Compound & Symmetry & Case & Functional & V/N [Å³ per atom] & experiment \\
\hline
wurtzite GaN & P63mc, no. 186 & +3% biaxial strain in the (0001) plane & PET-OMAD-S (machine-learned potential) & 11.9 & unstrained GaN (P63mc): volume = 11.52 Å³/atom (diffraction) \\